Within r²SCAN+U, Cs4Cu4MgCoAlF24 (P2/m) is found to have a maximum local magnetic moment of 2.94 Bohr magnetons, a saturation magnetic polarisation Js of 0.00 T and a magnetic energy difference ΔE = E_other − EFM (lowest-energy other order) of -66.1 meV per magnetic atom.
Within r²SCAN+U, MnFe6In3GaTiO18 (Pc) (remark: the magnetic order is undecided) is found to have a maximum local magnetic moment of 4.24 Bohr magnetons, a saturation magnetic polarisation Js of 0.00 T and a magnetic energy difference ΔE = E_other − EFM (lowest-energy other order) of -164 meV per magnetic atom.
Co3C2 (Immm) was studied in DFT (r2SCAN), where its maximum local magnetic moment equals 1.38 Bohr magnetons, its saturation magnetic polarisation Js equals 0.00 T, its magnitude of the spin polarisation P at the Fermi energy equals 0.00 % and its magnetic energy difference ΔE = E_other − EFM (lowest-energy other order) equals -85 meV per magnetic atom.
Within DFT (r2SCAN), VCu₂Zn (#139) is found to have a maximum local magnetic moment of 1.56 Bohr magnetons and a magnetic energy difference ΔE = E_other − EFM (lowest-energy other order) of -138 meV per magnetic atom.
NiPd₂Cu (#139) was studied in DFT (r2SCAN), where its maximum local magnetic moment equals 1.02 Bohr magnetons, its saturation magnetic polarisation Js equals 0.31 T, its magnitude of the spin polarisation P at the Fermi energy equals 50 % and its magnetic energy difference ΔE = E_other − EFM (lowest-energy other order) equals 38 meV per magnetic atom.
Within DFT (r2SCAN), BaCrMoTe₄ (#1) (remark: the magnetic order is undecided) is found to have a maximum local magnetic moment of 3.36 Bohr magnetons, a saturation magnetic polarisation Js of 0.15 T, a magnitude of the spin polarisation P at the Fermi energy of 29 % and a magnetic energy difference ΔE = E_other − EFM (lowest-energy other order) of 0.0 meV per magnetic atom.
Within DFT (r2SCAN), CrGa (Pnma) is found to have a maximum local magnetic moment of 3.19 Bohr magnetons, a saturation magnetic polarisation Js of 0.00 T and a magnitude of the spin polarisation P at the Fermi energy of 0.00 %.
Mn9Ga4Al3 (P4/mmm) was studied in DFT (r2SCAN), where its maximum local magnetic moment equals 3.80 Bohr magnetons, its saturation magnetic polarisation Js equals 0.00 T, its magnitude of the spin polarisation P at the Fermi energy equals 0.00 % and its magnetic energy difference ΔE = E_other − EFM (lowest-energy other order) equals -63 meV per magnetic atom.
Within DFT (r2SCAN), La5Mn3N8 (Pmmm) is found to have a maximum local magnetic moment of 2.94 Bohr magnetons, a saturation magnetic polarisation Js of 0.00 T, a magnitude of the spin polarisation P at the Fermi energy of 0.00 % and a magnetic energy difference ΔE = E_other − EFM (lowest-energy other order) of -173 meV per magnetic atom.
Fe6Zn (P4/nmm) was studied in DFT (r2SCAN), where its maximum local magnetic moment equals 2.82 Bohr magnetons, its saturation magnetic polarisation Js equals 0.00 T, its magnitude of the spin polarisation P at the Fermi energy equals 0.00 % and its magnetic energy difference ΔE = E_other − EFM (lowest-energy other order) equals -13 meV per magnetic atom.
Li₃MgNiCrMo₂O₈ (#21) was studied in r²SCAN+U, where its maximum local magnetic moment equals 2.51 Bohr magnetons, its saturation magnetic polarisation Js equals 0.00 T and its magnetic energy difference ΔE = E_other − EFM (lowest-energy other order) equals -85 meV per magnetic atom.
Within r²SCAN+rVV10, BiInNbTe₅ (#11) (remark: the magnetic order is undecided) is found to have a maximum local magnetic moment of 0.69 Bohr magnetons, a saturation magnetic polarisation Js of 0.00 T, a magnitude of the spin polarisation P at the Fermi energy of 0.00 % and a magnetic energy difference ΔE = E_other − EFM (lowest-energy other order) of 0.0 meV per magnetic atom.
NbPt₃Si (#63) was studied in DFT (r2SCAN), where its maximum local magnetic moment equals 0.31 Bohr magnetons, its saturation magnetic polarisation Js equals 0.00 T, its magnitude of the spin polarisation P at the Fermi energy equals 0.00 % and its magnetic energy difference ΔE = E_other − EFM (lowest-energy other order) equals -6 meV per magnetic atom.
FeGaRh₂O₆ (#187) was studied in r²SCAN+U, where its maximum local magnetic moment equals 3.69 Bohr magnetons, its saturation magnetic polarisation Js equals 0.00 T and its magnetic energy difference ΔE = E_other − EFM (lowest-energy other order) equals -279 meV per magnetic atom.
Within DFT (r2SCAN), Sr₅CoP₄ (#115) is found to have a maximum local magnetic moment of 2.06 Bohr magnetons, a saturation magnetic polarisation Js of 0.00 T and a magnetic energy difference ΔE = E_other − EFM (lowest-energy other order) of -121 meV per magnetic atom.
Gd₄MgMnCr₂O₁₂ (#2) was studied in r²SCAN+U (remark: the magnetic order is undecided), where its maximum local magnetic moment equals 6.85 Bohr magnetons and its saturation magnetic polarisation Js equals 0.00 T.
Ni2Sc2O5 (P-1) was studied in r²SCAN+U, where its maximum local magnetic moment equals 1.68 Bohr magnetons, its saturation magnetic polarisation Js equals 0.00 T and its magnetic energy difference ΔE = E_other − EFM (lowest-energy other order) equals -51 meV per magnetic atom.
Within DFT (r2SCAN), La3V4Fe3 (P4/nmm) is found to have a maximum local magnetic moment of 2.16 Bohr magnetons, a saturation magnetic polarisation Js of 0.10 T and a magnitude of the spin polarisation P at the Fermi energy of 19 %.
Within DFT (r2SCAN), MnCoGe (P63mc) (remark: the magnetic order is undecided) is found to have a maximum local magnetic moment of 3.54 Bohr magnetons, a saturation magnetic polarisation Js of 0.00 T, a magnitude of the spin polarisation P at the Fermi energy of 0.00 % and a magnetic energy difference ΔE = E_other − EFM (lowest-energy other order) of -1.3 meV per magnetic atom. In the lab, MnCoGe (TiNiSi type, Pnma) shows a saturation moment per atom of 1.38 μB (approximate). In the lab, MnCoGe (hexagonal Ni2In-type, P63/mmc) shows an ordered moment of 2.4 μB (for Mn, NMR).
TiMoMnAl (#216) was studied in DFT (r2SCAN), where its maximum local magnetic moment equals 3.35 Bohr magnetons, its saturation magnetic polarisation Js equals 0.43 T, its magnitude of the spin polarisation P at the Fermi energy equals 27 % and its magnetic energy difference ΔE = E_other − EFM (lowest-energy other order) equals 23.8 meV per magnetic atom.
Ba₂RuO₆ (#12) was studied in DFT (r2SCAN) (remark: the magnetic order is undecided), where its maximum local magnetic moment equals 1.05 Bohr magnetons, its saturation magnetic polarisation Js equals 0.23 T, its magnitude of the spin polarisation P at the Fermi energy equals 46 % and its magnetic energy difference ΔE = E_other − EFM (lowest-energy other order) equals 2 meV per magnetic atom.
Within DFT (r2SCAN), Mg3Mn2N4 (Pmmn) is found to have a maximum local magnetic moment of 2.87 Bohr magnetons, a saturation magnetic polarisation Js of 0.00 T, a magnitude of the spin polarisation P at the Fermi energy of 0.00 % and a magnetic energy difference ΔE = E_other − EFM (lowest-energy other order) of -45 meV per magnetic atom.
Within DFT (r2SCAN), Ni₃Pd₅Ag (#107) is found to have a maximum local magnetic moment of 1.06 Bohr magnetons, a saturation magnetic polarisation Js of 0.40 T and a magnitude of the spin polarisation P at the Fermi energy of 72 %.
Bi2CuInO6 (P1) was studied in r²SCAN+rVV10, where its maximum local magnetic moment equals 0.63 Bohr magnetons and its saturation magnetic polarisation Js equals 0.00 T.